First-principles data

DFT-r2SCAN run on CaTe in Pm-3m finished: calculated energy gap = 0.26 eV; vs experimental value: CaTe (Fm-3m): optical gap = 4.1 eV
r²SCAN+rVV10 run on pinchite (Hg₅O₄Cl₂) finished: density = 9.14 g/cc, energy above the convex hull of competing phases = -4 meV atom⁻¹, energy of cohesion = 2.19 eV atom⁻¹; vs experimental value: density = 9.26 g/cm³ (pinchite, X-ray density)
DFT-HSE06 run on TlScSe₂ in R3̄m finished: calculated direct gap Eg^dir = 1.94 eV, calculated band gap in the presence of spin-orbit coupling = 0.88 eV
DFT-r2SCAN run on Li₂PbGeS₄ in I4̄2m finished: E_form = -0.95 eV atom⁻¹
r²SCAN+U+rVV10 run on orthorhombic CuGeO3 in Pmma finished: density = 5.26 g/cc, energy above the convex hull of competing phases = 43 meV atom⁻¹; vs experimental value: density = 5.1 g/cm³ (300 K)
derived from the RPA on the volume (on r²SCAN's orbitals) run on Sr₂(NO₃)(OH)₃ in P6̄2m finished: theoretical density from the RPA equilibrium volume = 3.603 g/cc
DFT-r2SCAN run on Fe₅Co₄Ge in C2/m finished: largest atomic magnetic moment = 3.04 μ_B, saturation magnetization = 2.08 T, modulus of the electron spin polarization P(EF) = 4 %, magnetic energy difference ΔE = E_other − EFM (lowest-energy other order) = 142 meV per magnetic atom
DFT-r2SCAN run on Zr₂RhAu₃ in P4mm finished: E_form = -0.71 eV atom⁻¹
DFT-r2SCAN run on BaCu₄S₃ in Pnma finished: net magnetization = 0.00 μB per atom
DFT-r2SCAN run on CuZn2GaS4 in I-42m, (102) surface finished: surface energy σ = 0.59 J/m2
DFT-r2SCAN run on Mn₄Al₃ in C2/m finished: largest atomic magnetic moment = 3.48 μ_B, saturation magnetization = 0.00 T, modulus of the electron spin polarization P(EF) = 0.00 %, magnetic energy difference ΔE = E_other − EFM (lowest-energy other order) = -87 meV per magnetic atom
DFT-r2SCAN run on PdSn in Pm-3m finished: cell volume per atom = 18.6 Å^3/atom; vs experimental value: PdSn (Pnma): volume = 18.74 Å³/atom (diffraction)